Calculated properties

DFT-r2SCAN run on Ba3SrSe3Te in Pmmm finished: volume = 37.1 Å³ per atom
PET-OMat-S (machine-learned potential) run on rubidium potassium iodide (Rb4KI5) in Immm, no. 71, neutral iodine-site vacancy (V_I) (site 1 of 3), 30-site supercell, all Δμ = 0 relative to the elemental phases finished: defect formation energy = 3.21 eV
DFT-r2SCAN run on Nb-V-Al compound NbVAl6 in P4/mmm, no. 123, neutral aluminum-site vacancy (v_Al) (next to 8 Al, 2 Nb and 2 V), 32-site supercell, all Δμ = 0 relative to the elemental phases finished: defect formation energy = 2.87 eV
DFT-HSE06 run on alpha-Zn3V2O8, calcium incorporated on the vanadium sublattice (Ca_V), 1 out of 4 (remark: doubtful) finished: calculated widest gap near the Fermi level = 1.961 eV, net spin moment of the cell = 3 μB, largest spin moment on one atom = 0.818 μB [measured: undoped Zn3V2O8 (Cmce): band gap 2.96 eV (powder, UV-vis absorption edge with integrating sphere)]
DFT-r2SCAN run on Sc-Au-In compound ScAuIn in P-6m2, no. 187 finished: energy of formation = -0.65 eV per atom
r2SCAN+SOC run on magnesium platinum silicide (Mg4PtSi2) in R-3m, no. 166 finished: density of states within about 0.4 eV of the Fermi level = 0.334 states/eV per atom
PET-OMAD-S (machine-learned potential) run on Ta3WS7Se in Cm, no. 8, nitrogen incorporated on the sulfur sublattice (N_S) (site 6 of 7), 1 out of 21 (remark: doubtful: it includes the strain energy of another functional's geometry) finished: substitution energy = 1.27 eV
r2SCAN+D3(BJ) run on TaWS2Se2 in P3m1, neutral S-on-W antisite, 24-atom cell finished: density of states within about 0.4 eV of the Fermi level = 0.502 states/eV per atom